When Ca3 Mn1 N3 (space group Cmcm) is calculated with HISS, the computed largest energy gap near the Fermi level is 2.133 eV, the computed E$_{LUMO}$ − E$_{HOMO}$ is 2.133 eV and the largest atomic spin magnetic moment is 1.875 Bohr magnetons.

When Ba1 Ga4 O7 (space group Pmn2$_1$) is calculated with HSE06, the computed largest energy gap near the Fermi level is 4.591 eV and the computed E$_{LUMO}$ − E$_{HOMO}$ is 4.591 eV.

When a chromium substitutional on molybdenum in molybdenum(VI) oxide-II (1 out of 8) is calculated with r²SCAN-L, the computed largest energy gap near the Fermi level is 1.651 eV and the computed E$_{LUMO}$ − E$_{HOMO}$ is 1.651 eV. In experiments on undoped MoO3 (Pnma), the band gap is 2.9 eV.

When a ruthenium substitutional on indium in hexagonal yttrium indium oxide (space group P6$_3$cm) (1 out of 6) is calculated with B1WC, the computed largest energy gap near the Fermi level is 1.379 eV, the computed E$_{LUMO}$ − E$_{HOMO}$ is 1.379 eV, the total spin moment per cell is 3.001 Bohr magnetons and the largest atomic spin magnetic moment is 2.321 Bohr magnetons. Experiment gives undoped YInO3 (P63cm) a band gap of 3.8 eV (powder, diffuse reflectance edge).

We ran HSEsol on a two-dimensional structure of C$_3$NH$_5$Br and found that its computed largest energy gap near the Fermi level is 4.977 eV and its computed E$_{LUMO}$ − E$_{HOMO}$ is 4.977 eV.

When a neutral Se-on-S antisite in Pb4SSeTe2 (space group P2/m) (32-atom cell) is calculated with M08-HX, the computed largest energy gap near the Fermi level is 3.294 eV and the computed E$_{LUMO}$ − E$_{HOMO}$ is 3.294 eV.

When SrGeP2O8 (space group C2/m) is calculated with r²SCAN+D3(BJ)-ATM, the computed largest energy gap near the Fermi level is 5.330 eV and the computed E$_{LUMO}$ − E$_{HOMO}$ is 5.330 eV.

When a cobalt substitutional on nickel in Na$_2$NiFeF$_7$ weberite (1 out of 4) is calculated with HSEsol (remark: not the ground state; doubtful), the computed largest energy gap near the Fermi level is 2.302 eV.

When Ga1 I4 In2 Na1 (space group P2/m) is calculated with sX-LDA, the computed largest energy gap near the Fermi level is 1.515 eV and the computed E$_{LUMO}$ − E$_{HOMO}$ is 1.515 eV.

When F6 Mg1 Rb2 Zn1 (space group P4/mmm) is calculated with HSE12s, the computed largest energy gap near the Fermi level is 8.323 eV and the computed E$_{LUMO}$ − E$_{HOMO}$ is 8.323 eV.

When neutral antisite strontium on the manganese sublattice in Sr$_2$MnSi$_2$O$_7$ melilite (48-atom supercell) is calculated with HSE06, the computed largest energy gap near the Fermi level is 3.903 eV, the computed E$_{LUMO}$ − E$_{HOMO}$ is 3.903 eV, the total spin moment per cell is 15 Bohr magnetons and the largest atomic spin magnetic moment is 4.242 Bohr magnetons.

When a lanthanum substitutional on hafnium (site 2 of 2) in Hf1 O4 Sn1 (space group Pmmm) (1 out of 4) is calculated with HSE06 (remark: doubtful: the run may have ended in a false, metastable or unconverged electronic or spin state), the computed largest energy gap near the Fermi level is 3.140 eV, the total spin moment per cell is 0.250 Bohr magnetons and the largest atomic spin magnetic moment is 0.037 Bohr magnetons.

When neutral antisite tellurium on the zinc sublattice (next to 1 Se and 3 Te) in Cd3 Se1 Te5 Zn3 (space group P3m1) (36-atom supercell) is calculated with r²SCAN, the computed largest energy gap near the Fermi level is 0.582 eV and the computed E$_{LUMO}$ − E$_{HOMO}$ is 0.582 eV.

When magnesium aluminate spinel (space group Fd$\bar{3}$m) is calculated with HISS, the computed largest energy gap near the Fermi level is 8.365 eV and the computed E$_{LUMO}$ − E$_{HOMO}$ is 8.365 eV.

We ran TASK on a molybdenum substitutional on germanium in GeS$_2$ (germanium disulfide) (space group P4$_2$/nmc) (1 out of 8) (remark: doubtful) and found that its computed largest energy gap near the Fermi level is 0.239 eV. When undoped GeS2 (amorphous) is measured, the optical gap is 3.07 eV (298 K, Tauc gap).

We ran HSE06 on Sb substituting for As in SrZrAs2O8 (space group C2/m) (1 in 6) and found that its computed largest energy gap near the Fermi level is 5.290 eV and its computed E$_{LUMO}$ − E$_{HOMO}$ is 5.290 eV.